DFT results

As1 Si1 Ta1 (P4/nmm), at a (001) biaxial strain of +1%; SCAN; electronic density of states near the Fermi level (within about 0.4 eV) 0.227 states/eV per atom
CdIn (P4/nmm); PBE+D3; electronic density of states near the Fermi level (within about 0.2 eV) 0.398 states/eV per atom
rock-salt ZrN (Fm-3m), Mo substituting for Zr, 1 in 16; r2SCAN; ΔE$_{sub}$ 3.33 eV
Janus PtSSe, neutral V$_\text{S}$, 27-atom host supercell, chemical potentials taken from the elemental phases; r2SCAN (remark: doubtful: it includes the strain energy of another functional's geometry); energy of formation 1.81 eV
C8 Hf3 Si4 Zr1 (Cm); PBEsol; calculated energy gap 0.57 eV
GeSiO4 (P21/c), (001) surface, 9.4 Å film; PBEsol; CBM depth below vacuum 4.58 eV
ordered Al$_{0.5}$Ga$_{0.5}$N, atomically thin sheet; HSE06; CBM depth below vacuum 2.24 eV
Ge1 Si1 V1 (110) surface (F222), 4.1 Å thick film; PBE; electronic density of states near the Fermi level (within about 0.2 eV) 0.647 states/eV per atom
ordered Hf$_{0.75}$Zr$_{0.25}$Al$_{3}$ (Amm2); PBE; mean atomic volume 17.3 Å3/atom
vacancy-ordered double perovskite Rb$_{2}$PdCl$_{6}$ (111) surface, 22.8 Å thick film; PBEsol; ionization energy 6.66 eV
ordered W$_{0.5}$Mo$_{0.5}$Te$_{2}$ (P-6m2), neutral Te$_\text{Mo}$, 24-atom host supercell, chemical potentials taken from the elemental phases; rev-vdW-DF2; energy of formation 3.22 eV
rhombohedral Bi (0001) surface, 3.9 Å thick film; PBEsol+SOC (remark: doubtful: it includes the strain energy of another functional's geometry); surface energy 0.23 J/m²; vs expt.: Bi (phase not stated): mean surface energy 0.521 J/m² (512 K, in vacuum or argon)
S2 Se1 Zn3 (100) surface (Imm2), 7.7 Å thick film; PBE+D4; CBM depth below vacuum 3.58 eV
Al4 Cu1 Ga1 O8 (F-43m), Ge$_\text{Al}$, 1/8 substitution; PBEsol; electronic density of states near the Fermi level (within about 0.4 eV) 0.070 states/eV per atom
Al1 B3 Ga1 N2 P3 (Cm); PBEsol; ΔH$_{f}$ -0.39 eV atom⁻¹
In2GaP2As (P3m1), (11-20) surface, 8.2 Å film; PBE; CBM depth below vacuum 3.90 eV
AuCu3-type LaSn$_{3}$, neutral La$_\text{i}$, La-rich limit, 32-atom supercell; LDA (remark: doubtful: it includes the strain energy of another functional's geometry); energy of formation 0.01 eV
FeSi-type RuSi; HSE06 (remark: doubtful: the step to a band edge, which was taken from another method's bands, may not hold here); calculated minimum vertical band gap 0.740 eV; vs expt.: band gap 0.31 eV (activated resistivity)
Al2 Ti1, (010)-oriented slab, thickness of about 12 Å, with substitution of the outermost Al by Ni; PBEsol; average nearest-neighbor distance ⟨d$_{NN}$⟩ 2.609 Å; thickness excluding van der Waals radii 9.903 Å; shortest interatomic distance between a substituted site and the remainder of the film 2.472 Å
LiGeSi (R3m), (11-20) surface, 9.7 Å film; r²SCAN+D3(BJ)-ATM; work function φ 4.38 eV
Ga2SbAs (P4mm), sheet, 3 layers; PBE+D3(BJ); electronic density of states near the Fermi level (within about 0.2 eV) 0.265 states/eV per atom
Al1 Cu1 (001) surface (Pmmn), 10.3 Å thick film; PBE+D3(BJ); electronic density of states near the Fermi level (within about 0.2 eV) 0.358 states/eV per atom
ordered NiGe$_{0.5}$Si$_{0.5}$ (100) surface (Pmn2$_{1}$), 8.5 Å thick film; SevenNet-0 (machine-learned potential); surface energy 1.27 J/m²
Al6 Ni1 Pt2 Ru3 (Cmmm); r2SCAN; mean atomic volume 13.3 Å3/atom